{"compound": "zincblende mercuric telluride", "method": "PET-OMAD-S (machine-learned potential)", "K_0 [GPa]": 37, "measured": "bulk modulus 42.3 GPa"}
{"compound": "Cs4SnTe3S", "space_group": "R3m", "method": "PET-OMAD-S (machine-learned potential)", "K_0 [GPa]": 11}
{"compound": "RuPt2NiAl4", "space_group": "Pmmm", "method": "DFT-PBEsol", "K_0 [GPa]": 201}
{"compound": "rocksalt calcium telluride", "method": "DFT (LDA)", "K_0 [GPa]": 45, "measured": "bulk modulus 41.8 GPa (high-pressure X-ray diffraction)"}
{"compound": "BaSr3F8", "space_group": "C2/m", "method": "SevenNet-l3i5+D3(BJ) (machine-learned potential)", "K_0 [GPa]": 69}
{"compound": "Al4Sb3Bi", "space_group": "Pmm2", "method": "DFT-PBEsol", "K_0 [GPa]": 51}
{"compound": "diamond cubic silicon", "method": "DFT-r2SCAN", "K_0 [GPa]": 98, "measured": "bulk modulus 99 GPa (experimental reference value)"}
{"compound": "Si4Sn3Ge", "space_group": "P-43m", "method": "PET-OMat-S (machine-learned potential)", "K_0 [GPa]": 56}
{"compound": "SnSiGe2O8", "space_group": "P-1", "method": "rigid-ion Morse (force field)", "K_0 [GPa]": 270}
{"compound": "Te3Se5", "space_group": "Pm-3m", "method": "SevenNet-l3i5 (machine-learned potential)", "K_0 [GPa]": 71}
{"compound": "YScInGaN4", "space_group": "P2/m", "method": "SevenNet-l3i5 (machine-learned potential)", "K_0 [GPa]": 189}
{"compound": "rocksalt sodium hydride", "method": "PBEsol+D3(BJ)", "K_0 [GPa]": 27, "measured": "bulk modulus 19 GPa (NaCl)"}
{"compound": "TiNbSi4 (titanium niobium silicide)", "space_group": "Amm2", "method": "PET-OMat-S (machine-learned potential)", "K_0 [GPa]": 144}
{"compound": "SnSi3", "space_group": "Fmm2", "method": "DFT-PBEsol", "K_0 [GPa]": 65}
{"compound": "LiAlS2 (lithium aluminum disulfide)", "space_group": "R3m", "method": "PET-OMAD-S (machine-learned potential)", "K_0 [GPa]": 44}
{"compound": "Fe4AlGeO8", "space_group": "F-43m", "method": "SevenNet-l3i5 (machine-learned potential)", "K_0 [GPa]": 148}
{"compound": "InGaP2", "space_group": "Cm", "method": "GFN1-xTB (tight binding)", "K_0 [GPa]": 72}
{"compound": "Cd4TeS3", "space_group": "P-43m", "method": "PET-OMat-S (machine-learned potential)", "K_0 [GPa]": 47}
{"compound": "PdAu intermetallic", "space_group": "Pm-3m", "method": "DFT-PBE", "K_0 [GPa]": 149}
{"compound": "WHf2TiO8", "space_group": "C222", "method": "MACE-MPA-0 (machine-learned potential)", "K_0 [GPa]": 155}
{"compound": "Al4As3P", "space_group": "P-43m", "method": "DFT-r2SCAN", "K_0 [GPa]": 80}
{"compound": "HfSn2GeO8", "space_group": "Imm2", "method": "SevenNet-l3i5 (machine-learned potential)", "K_0 [GPa]": 188}
{"compound": "Sr2Ir3O8 (strontium iridium oxide)", "space_group": "R-3m", "method": "SevenNet-0 (machine-learned potential)", "K_0 [GPa]": 110}
{"compound": "HgZnS2 (mercury zinc sulfide)", "space_group": "Cm", "method": "DFT-PBE", "K_0 [GPa]": 59}
{"compound": "InGa2Al2SbAs4", "space_group": "Cm", "method": "SevenNet-l3i5 (machine-learned potential)", "K_0 [GPa]": 56}
{"compound": "CuZnS4 (copper zinc sulfide)", "space_group": "P21/c", "method": "DFT-PBEsol", "K_0 [GPa]": 92}
{"compound": "rhombohedral BiAlO3", "method": "PET-OMat-S (machine-learned potential)", "K_0 [GPa]": 126}
{"compound": "Ba4S3O", "space_group": "Pm-3m", "method": "MACE-MPA-0 (machine-learned potential)", "K_0 [GPa]": 44}
{"compound": "Pt", "space_group": "Fm-3m", "method": "MACE-MPA-0 (machine-learned potential)", "K_0 [GPa]": 250, "measured": "bulk modulus 278.3 GPa (300 K)"}
{"compound": "TeSe7", "space_group": "Pm-3m", "method": "PET-OMAD-S (machine-learned potential)", "K_0 [GPa]": 72}
{"compound": "cubic SrHfO3", "space_group": "Pm-3m", "method": "PBE+U", "K_0 [GPa]": 164}
{"compound": "Ga2Al2SbAs3", "space_group": "R3m", "method": "PET-MAD-S 1.6 (machine-learned potential)", "K_0 [GPa]": 61}